compound; symmetry; case; functional; remark; computed band-gap energy [eV]; lab value
cubic Co3NiRu4; Im-3m, No. 229; in the Co3NiMn4 lattice; HSE06; -; 0.00; -
trigonal SrAl2SiSn; P3m1, No. 156; -; LDA; -; 0.00; -
monoclinic Lu2Ag2Se3S; Cm, No. 8; external pressure of 2 GPa; PBEsol; -; 1.47; -
CsHgInCl6; P312; -; r2SCAN+D4; -; 3.43; -
Ag2In2GeO6; C2/m; -; optB86b-vdW; -; 0.67; -
Al8P4As3Sb; P3m1; -2.25% uniaxial strain along [11-20]; PBEsol; -; 0.00; -
monoclinic CoRh3As4; Pm, No. 6; -; optB88-vdW; -; 0.00; -
hexagonal CuSc4C2S; P-6m2, No. 187; -; HSE06; -; 0.00; -
CuHg2GaTe4; Cm; -; HISS; -; 0.52; -
monoclinic LuAlSi2O7; C2, No. 5; -; AM05; -; 4.88; -
tetragonal Rb2MgSiSe4; I-42m, No. 121; in the Rb2MgSiS4 lattice; DD-RSH-CAM; -; 4.54; -
tetragonal Al2GeSe; I-42d, No. 122; (001)-plane biaxial strain: +3%; DD-RSH-CAM; -; 1.81; -
high-temperature Ru2Ge3; -; external pressure of 3 GPa; MN12-SX; -; 1.22; Ru2Ge3 (high-temperature, P-4c2) at ambient pressure: band gap 0.34 eV (thermal gap)
Cu3Ni; P63/mmc; -; PBEsol+DMFT; -; 0.00; Cu0.75Ni0.25 (alloy, Fm-3m): band gap 0 eV (metallic, no gap)
tetragonal HfNb2CN2; I4mm, No. 107; -; optPBE-vdW; -; 0.00; -
tetragonal Cs3AuBr2; I4/mmm, No. 139; -; DSH; -; 4.52; -
rhombohedral InAl3As2Sb2; R3m, No. 160; -; HSE06; -; 1.09; -
tetragonal Hf2VAu; P4/mmm, No. 123; -; WC; -; 0.00; -
tetragonal Pt2AgCu3; P4/mmm, No. 123; -; PBEsol; -; 0.00; -
KCaAs; P4/nmm; -; DSH; -; 2.59; -
tetragonal Al4NPAs2; P-4m2, No. 115; -; PBE0-1/3; -; 2.57; -
Zr2SiPTe2; P-4m2; -; r2SCAN-L; -; 0.00; -
rock-salt TiN; Fm-3m, No. 225; sheared by +2.4% between the [001] and [110] axes; PBEsol+DMFT; -; 0.00; unstrained TiN (rock-salt (B1), Fm-3m): band gap 0 eV (a metal, no gap)
W2Se3Te; P3m1; -; evGW0@r2SCAN; -; 1.29; -
tetragonal zircon BiVO4; -; uniaxially strained by +1.5% along [001]; r2SCAN50; -; 6.62; -
monoclinic GaAl3As3Sb; Cm, No. 8; -; r2SCAN; -; 1.25; -
rhombohedral Ag3AuSe2; R32, No. 155; -; r2SCAN-L; doubtful: the gap is so narrow that the bands may be crossed or inverted; 0.08; Ag3AuSe2 (I4132): band gap 0.9 eV (powder, diffuse reflectance)
Hg4MgZnSeTe5; Cm; -; HSE06; -; 0.60; -
trigonal Fe2CoIr6; P-31m, No. 162; (0001)-plane biaxial strain: +4.5%; r2SCAN; -; 0.00; -
monoclinic Sr2CAs2BrI; Cm, No. 8; -; r2SCAN; -; 1.37; -
RbAgGaF6; C2; -; PBEsol; -; 0.00; -
orthorhombic BaCaO2; Pmma, No. 51; -; CAM-B3LYP; -; 6.76; -